Simulation summary

Calculations on SrBiF5 (C2/c) with PET-MAD-S 1.6+D3(BJ) (machine-learned potential) yield an enthalpy of formation of -3.37 eV/atom. Calculations on TeICl (P1) with rVV10 (remark: without LO-TO splitting) yield a highest phonon wavenumber at q = 0 (without LO–TO splitting) of 305 1/cm. Calculations on ScLiI4 (P2/m, #10) with HSE06+D3 yield a calculated band-gap energy of 2.59 eV. With WC, we obtain for CuGaS2 (R-3m) a calculated band-gap energy of 0.52 eV. Measurements on CuGaS2 (I-42d) find a band gap of 2.49 eV. Calculations on MgLiKTe2 (Cm, #8) with GGA-PBEsol yield an average high-frequency dielectric constant of 4.942 and a directionally averaged long-wavelength refractive index of 2.223. Calculations on SrGeS2 (Pm) with PET-OMat-S (machine-learned potential) yield a mean atomic volume of 24.0 A^3/atom. Calculations on ScKTe2 (R-3m, #166) with PET-OMat-S (machine-learned potential) yield a mean atomic volume of 33.1 A^3/atom. With r2SCAN0, we obtain for Al3P2As (C222, #21) (at p = 1.5 GPa) a calculated band-gap energy of 2.84 eV. With r2SCAN+rVV10, we obtain for 1T-platinum diselenide (P-3m1, #164) a mean atomic volume of 21.1 A^3/atom. In experiments on it, the volume is 20.18 Å³/atom (diffraction). With HSE, we obtain for InBa2PO6 (Fm-3m, #225) a calculated band-gap energy of 2.30 eV. With mTASK, we obtain for Al2SnTe (I-42d) a conduction-band effective mass of 0.34 m0. With vdW-DF, we obtain for TiAgLiMgSe4 (I-4, #82) a Debye temperature ΘD from the average sound velocity of 183.6 K. With GGA-PBEsol, we obtain for Na4SeS (P4/mmm) a GH of 16.86 GPa, a Hill-averaged Young's modulus of 42.10 GPa, a max. Γ phonon freq. (computed cell) of 241.4 1/cm, an alloy formation enthalpy from the Fm-3m parent compounds Na2S and Na2Se of 4.130 meV atom⁻¹, a ν_VRH of 0.249 and a polycrystalline longitudinal sound velocity of 4.664 km/s. With r2SCAN+D4, we obtain for Cd4MgSe3S2 (C2, #5) (remark: doubtful: it includes the strain energy of another functional's geometry) an alloy formation enthalpy from the I-4 parent compounds MgCd4S5 and MgCd4Se5 of 0.57 meV atom⁻¹. With rVV10, we obtain for InHf5N4 (Pm, #6) a calculated density of 12.07 g/cm³, an average nearest-neighbor distance of 2.280 Å, a lattice constant a of 5.580 Å, a lattice parameter b of 3.249 Å, a unit cell dimension c of 8.302 Å and a conventional-cell β of 103.6 °. With MACE-MPA-0 (machine-learned potential), we obtain for TaRuCu4 (F-43m) a mean atomic volume of 12.7 A^3/atom. With r²SCAN, we obtain for Al4NAs3 (Amm2, #38) (biaxially strained by +3% in the (010) plane, cell otherwise fixed) a strain energy Es of 19.95 meV atom⁻¹ and an average in-plane normal stress (+ tensile, − compressive) of 5.226 GPa. With r²SCAN, we obtain for Ti2Hf2O (P4/mmm, #123) (uniaxial strain ε = +1% along [110]) a mean atomic volume of 16.2 A^3/atom. With DFT-LDA, we obtain for wurtzite aluminum arsenide (P63mc, #186) (at p = 3 GPa) a calculated band-gap energy of 1.61 eV. As measured, AlAs (F-43m) at ambient pressure has a band gap of 2.16 eV (approximate). Calculations on CdHg2ZnTe4 (P-4m2) (+2% biaxial strain in the (110) plane) with DFT-LDA yield a mean atomic volume of 32.5 A^3/atom. With optB88-vdW, we obtain for InCdTlBr6 (P312, #149) a mean atomic volume of 34.2 A^3/atom. With WC, we obtain for ZrAu2Ga (Fm-3m) (on the lattice of ZrCu2Ga) (remark: doubtful) an average Fermi velocity of 7.594 10⁵ m/s. With MACE-MPA-0 (machine-learned potential), we obtain for LiSc2NbO6 (R3) a min. optical phonon freq. at Γ (imag. as negative) of 133.2 1/cm. Calculations on ferroelectric lithium tantalate (uniaxial strain ε = -1.5% along [0001]) with r²SCAN (remark: without LO-TO splitting) yield a highest phonon wavenumber at q = 0 (without LO–TO splitting) of 923 1/cm.